{"compound": "AgAuIn", "space_group": "I4mm", "method": "PBEsol", "bulk elastic modulus [GPa]": 104}
{"compound": "Na2S3Sb2Se", "space_group": "Pm", "method": "CAM-B3LYP", "strong-absorption edge at α = 10 × 10⁴ cm⁻¹ [eV]": 4.681, "optical reflectivity at a wavelength of 589 nm [%]": 20.03, "optical constant n at 589 nm": 2.620, "optical constant k at λ = 589 nm": 0.000, "optical constant n at 193 nm": 3.471, "optical constant k at λ = 193 nm": 2.334}
{"compound": "Ir2LaSi2", "space_group": "Fmmm", "method": "r²SCAN", "volume per atom [A^3/atom]": 17.7, "lab value": "Ir2LaSi2 (I4/mmm): volume = 17.18 Å³/atom (diffraction)"}
{"compound": "FePTa4", "space_group": "P4/mcc", "system": "Fe_Ta (q = 0) center, relative to the pure elements, supercell of 24 atoms", "method": "AM05", "remark": "doubtful: it includes the strain energy of another functional's geometry", "formation energy E_f [eV]": 1.20}
{"compound": "GeNb2Ni2Si", "space_group": "P4mm", "method": "r²SCAN", "mean density of states in a window of roughly ±0.4 eV centred on EF [states/eV per atom]": 0.677}
{"compound": "PtSiTi", "space_group": "Pnma", "system": "Al_Pt center, substitution level 1/8", "method": "MS2", "computed occupied-unoccupied gap [eV]": 0.000}
{"compound": "Au5In2", "space_group": "C2/c", "system": "(001) face, slab thickness = 11.3 Å", "method": "PBEsol", "mean density of states in a window of roughly ±0.2 eV centred on EF [states/eV per atom]": 0.338}
{"compound": "In6AlSb7", "space_group": "I-4m2", "system": "neutral Sb vacancy (site 2 of 4), 28-atom cell, from the pure elements", "method": "r²SCAN", "formation energy E_f [eV]": 2.36}
{"compound": "PtS2Se2Ti", "space_group": "Pm", "method": "DD-RSH-CAM", "computed maximum gap around the Fermi energy [eV]": 0.955, "computed occupied-unoccupied gap [eV]": 0.955}
{"compound": "Cs2UBr6", "space_group": "Fm-3m", "system": "(111) surface, 6.4 Å film", "method": "PBEsol", "largest local magnetic moment (spin contribution) [μ_B]": 1.922}
{"compound": "AlP3", "system": "(10-11) surface slab, about 10 Å thick, with indium in place of the outermost aluminum", "method": "HSE06", "remark": "doubtful: this k-mesh is coarse for a metal", "valence band maximum below the vacuum level [eV]": 4.26}
{"compound": "Co2FePt", "space_group": "I-4m2", "system": "(100) face, slab thickness = 5.4 Å", "method": "r²SCAN", "mean density of states in a window of roughly ±0.2 eV centred on EF [states/eV per atom]": 0.666, "spin polarisation near the Fermi level [%]": -57.42, "largest local magnetic moment (spin contribution) [μ_B]": 3.318}